- orthorhombic intermetallic Sr₅Cu₃ (Fmmm), neutral vacant copper site (9-fold site), supercell size: 32 atoms, chemical potential limit: Cu-rich: HSE06 (remark: doubtful: it includes the strain energy of another functional's geometry) formation enthalpy 0.53 eV
- (0 1 0) triclinic ordered MgPbSe₁.₅Te₀.₅ surface (P1), 4.2 Å slab: PET-MAD-S 1.6 (machine-learned potential) surface energy γ 0.24 J m⁻²
- (1 0 0) monoclinic intermetallic PtPd₆Au₂ surface (C2/m), 12.5 Å slab: LDA (remark: doubtful: it includes the strain energy of another functional's geometry) surface energy γ 2.18 J m⁻²
- tetragonal Rb₃MnH₅ (rubidium manganese hydride) (I4/mcm), cobalt-for-manganese substitution, 1/4 substitution: PBEsol (remark: not the ground state) net μ_spin per cell 18 μB, max. atomic spin moment m_s 3.450 μB
- trigonal ordered AlAs₀.₂₅Sb₀.₇₅ (P3m1): PBEsol+D3(BJ) (remark: doubtful: the gap is so narrow that the bands may be inverted) electron effective mass 0.11 m0
- Hf2N2Se (P63/mmc), Ge substituting for N, 1 in 16: HSE06 calculated largest energy gap near the Fermi level 0.496 eV, calculated HOMO-LUMO energy gap ΔE_HL 0.496 eV, net μ_spin per cell 1 μB, max. atomic spin moment m_s 0.211 μB
- WC-type NbN (P-6m2), Sn substituting for Nb, 1 in 18: PET-OMat-S (machine-learned potential) substitution energy E_sub 4.89 eV
- orthorhombic lanthanum tantalate: r2SCAN+D3(BJ) calculated largest energy gap near the Fermi level 3.985 eV, calculated HOMO-LUMO energy gap ΔE_HL 3.985 eV
- Li2HfTeO6 (R3): LDA calculated largest energy gap near the Fermi level 3.044 eV, calculated HOMO-LUMO energy gap ΔE_HL 3.044 eV; vs expt.: band gap 3.98 eV (powder)
- (11-20) rhombohedral intermetallic BaLa₂Pt surface (R-3m), 8.4 Å slab: HISS calculated VBM–CBM gap 0.00 eV
- orthorhombic intermetallic Fe₃Ni₂ (Pmna): PBEsol density of states within about 0.2 eV of the Fermi energy 0.948 states/eV per atom, spin polarization near E_F -43.80 %, Hill shear modulus 77.14 GPa, Young's modulus E in the Hill approximation 204.3 GPa, max. atomic spin moment m_s 2.574 μB, Poisson's ratio (Voigt–Reuss–Hill average) 0.325; vs expt.: Fe0.60Ni0.40 (alloy, Fm-3m): shear modulus 72 GPa (paramagnetic-state modulus); Fe0.6Ni0.4 (alloy, Fm-3m): ordered moment 2.44 μB (polycrystal, for Fe, 298 K, disordered, neutron scattering)
- rhombohedral In₂S₂Se (R-3m): PBEsol reciprocal of the direction-averaged inverse hole effective mass 0.866 m0
- intermetallic Ni₂Al₅, (001) surface slab, around 10 angstroms thick, outermost aluminum swapped out for indium: LDA (remark: doubtful) density of states within about 0.2 eV of the Fermi energy 0.389 states/eV per atom
- CaCO3 (P-1), (001) surface, 18.7 Å film: r2SCAN+rVV10 surface energy γ 0.54 J m⁻²; vs expt.: CaCO3 (R-3c): surface energy 0.23 J/m² (single crystal, 298 K)
- (1 0 0) tetragonal intermetallic FeCoPt₄Ni₂ surface (I4/mmm), 7.6 Å slab: r²SCAN calculated VBM–CBM gap 0.00 eV
- orthorhombic ZrIrP (zirconium iridium phosphide) (Pnma): PET-OMat-S (machine-learned potential) Hill shear modulus 92.87 GPa, Young's modulus E in the Hill approximation 243.1 GPa, Poisson's ratio (Voigt–Reuss–Hill average) 0.309, isotropic aggregate V_P 5.477 km s⁻¹, polycrystalline transverse sound velocity 2.882 km s⁻¹, θ_D from the mean sound velocity 384.3 K
- (0 1 0) orthorhombic intermetallic ScZrZn₂ surface (Cmcm), 14.0 Å slab: r2SCAN+D3(BJ)-ATM surface energy γ 1.79 J m⁻²
- kyanite (Al₂SiO₅): DSH calculated largest energy gap near the Fermi level 9.836 eV, calculated HOMO-LUMO energy gap ΔE_HL 9.836 eV; vs expt.: band gap 9.4 eV (kyanite, 300 K, normal-incidence specular reflectance)
- cubic barium tin oxide, molybdenum-for-tin substitution, 1/7 substitution: r²SCAN (remark: doubtful: differences from other cells or methods may come from unequal k-meshes, smearings or other settings) max. atomic spin moment m_s 1.232 μB
- purple plague (AuAl₂): rev-vdW-DF2 density of states within about 0.4 eV of the Fermi energy 0.303 states/eV per atom
- orthorhombic BaSr₂LaRuZnO₈ (Amm2): HSE06 mean nearest-neighbour distance of Ba 2.567 Å
- orthorhombic Rb₂AgBr₃ (rubidium silver bromide) (Pnma), platinum-for-silver substitution, 1/8 substitution: PBEsol calculated largest energy gap near the Fermi level 0.909 eV, calculated HOMO-LUMO energy gap ΔE_HL 0.440 eV
- Ta₂Nb₂C₃ (tantalum niobium carbide), (11-20) surface slab, film thickness ~8 Å, plane indexed on the ordered lattice, Ti replacing the outermost Ta atoms: r²SCAN density of states within about 0.2 eV of the Fermi energy 0.541 states/eV per atom
- (1 1 0) tetragonal ordered Ba₁.₅Ca₀.₅Mg surface (P4/mmm), 9.0 Å slab: PBEsol density of states within about 0.2 eV of the Fermi energy 1.449 states/eV per atom